DFT results

Ba2HfSiO6 [Fm-3m] / QSGW with the vertex / band gap by QSGW with the vertex: 7.21 eV / least direct gap by QSGW with the vertex: 7.21 eV
cesium neodymium telluride CsNdTe$_2$ [Fd-3m, cubic] / G₀W₀@r2SCAN (remark: 4f levels left out) / calculated band gap by G0W0: 2.34 eV
Mn$_4$Sc$_3$HfTi$_8$O$_{24}$ [R3, rhombohedral] / DFT (r2SCAN) (remark: the magnetic order is undecided) / net moment: 0.38 μB/atom
Ca$_6$SnTe$_7$F$_{42}$(21-31) [R3, rhombohedral] / DFT (r2SCAN) / surface energy: 0.14 J/m2
Li24CuZn7P4 [P3m1], (0001) surface / DFT (r2SCAN) / surface energy: 0.58 J/m2
lead uranium oxide Pb$_2$UO$_5$ [P2$_1$/c, monoclinic], (0 0 1) surface / band alignment (HSE06, as a correction to r2SCAN+rVV10) (remark: a learned potential puts a cut that couldn't be used 0.14 J/m² lower) / margin for making hydrogen at pH 7 by HSE06: 2.05 eV / margin for making oxygen at pH 7 by HSE06: -0.14 eV / limiting margin for splitting neutral water by HSE06 at the most stable face: -0.14 eV
Mg$_3$N$_6$Te$_2$ [C2/m, monoclinic] / r2SCAN+rVV10 / calculated band gap: 1.97 eV
thallium barium vanadium oxide Tl$_4$BaV$_2$O$_8$ [R-3m, rhombohedral] / DFT (r2SCAN) / volume: 18.9 Å³/atom
CaMn$_2$O$_4$ marokite / a search for hops corrected in HSE06 (with a learned potential, which alone relaxed some or all structures) / migration barrier for Ca by vacancies along the easiest path, by HSE06: 1.51 eV
GaCo2Dy [Pmma] / DFT (r2SCAN) / density: 8.92 g/cm³ / energy above competing phases: 18 meV/atom / states at Fermi level: 0.63 per eV per atom
potassium yttrium zirconium selenide K$_5$YZr$_3$Se$_8$ [P3m1, trigonal] / r2SCAN+rVV10 / volume: 27.9 Å³/atom
SbAs3O6 [P4332] / r2SCAN+rVV10 / net moment: 0.00 μB/atom
Ti2Mo4CoAl [R-3m], (10-11) surface / DFT (r2SCAN) / surface energy: 2.70 J/m2
scandium zirconium nitride Sc$_2$ZrN [Immm, orthorhombic] / DFT (r2SCAN) / energy of formation: -1.00 eV/atom
CuAlSi$_2$TeS$_5$ [P2, monoclinic] / derived from HSE06, and from the study of doping limits (r2SCAN, against HSE06's band edges) / span between the two doping limits: 0.67 eV
calcium antimonide Ca$_5$Sb$_3$ [P6$_3$/mcm, hexagonal] / DFT (r2SCAN) / largest atomic moment: 0.07 μB / magnetisation: 0.04 T / size of the spin polarisation at Fermi level: 22 %
La2MgMoO6 [P21/c] / r2SCAN+U / energy of formation: -3.19 eV/atom
Hf4Ta2InPbB8 [P3m1] / DFT (r2SCAN) / energy of formation: -0.68 eV/atom
nickel rhodium silicide Ni$_2$RhSi$_6$ [I4/mmm, tetragonal] / DFT (r2SCAN) / net moment: 0.00 μB/atom
PbBi$_4$Si$_5$O$_{18}$ [Pm, monoclinic] / DFT (r2SCAN) / calculated band gap: 2.34 eV
magnesium scandium aluminum selenide MgScAlSe$_4$ [P4$_1$22, tetragonal] / DFT (r2SCAN) / shear modulus: 33 GPa / Young's modulus: 86 GPa
indium nitride In$_4$N$_3$ [I-4m2, tetragonal] / r2SCAN+rVV10 / density: 6.89 g/cm³ / energy above competing phases: 43 meV/atom / cohesive energy: 3.65 eV/atom / states at Fermi level: 0.11 per eV per atom
Li$_8$PbHg$_4$Sn$_3$Te$_{16}$ [P-4, tetragonal] / r2SCAN+rVV10 / volume: 32.8 Å³/atom
K3WO5 [Pnma] / r2SCAN+U / bulk modulus: 27 GPa
Ti$_4$Pt$_4$Ge$_3$Sb [P-43m, cubic] / DFT (r2SCAN) / energy of formation: -0.89 eV/atom
calcium nickel oxide CaNiO$_3$ [Pnma, orthorhombic] / r2SCAN+U / largest atomic moment: 0.81 μB / magnetisation: 0.00 T / size of the spin polarisation at Fermi level: 100 % / lead of parallel spins over the best other order: 55 meV per magnetic atom
scheelite-type hafnium silicate [I4$_1$/a, tetragonal] / HSEsol / volume: 9.5 Å³/atom; vs experiment: HfSiO4 (I41/amd): volume = 10.73 Å³/atom (diffraction)
CaPd5 [P6/mmm] / DFT (r2SCAN) / net moment: 0.00 μB/atom
scandium titanium nitride ScTi$_7$N$_8$ [Fm-3m, cubic] / DFT (r2SCAN) / net moment: 0.00 μB/atom
Ti4F15 [P21] / r2SCAN+U+rVV10 / shear modulus: 13 GPa / Young's modulus: 32 GPa
intermetallic TiTa$_2$Au [P4/nmm, tetragonal] / DFT (r2SCAN) / density: 14.45 g/cm³ / energy above competing phases: 27 meV/atom / cohesive energy: 6.22 eV/atom / states at Fermi level: 1.05 per eV per atom
Ge$_3$Se$_4$S [C2/m, monoclinic] / r2SCAN+rVV10 / net moment: 0.00 μB/atom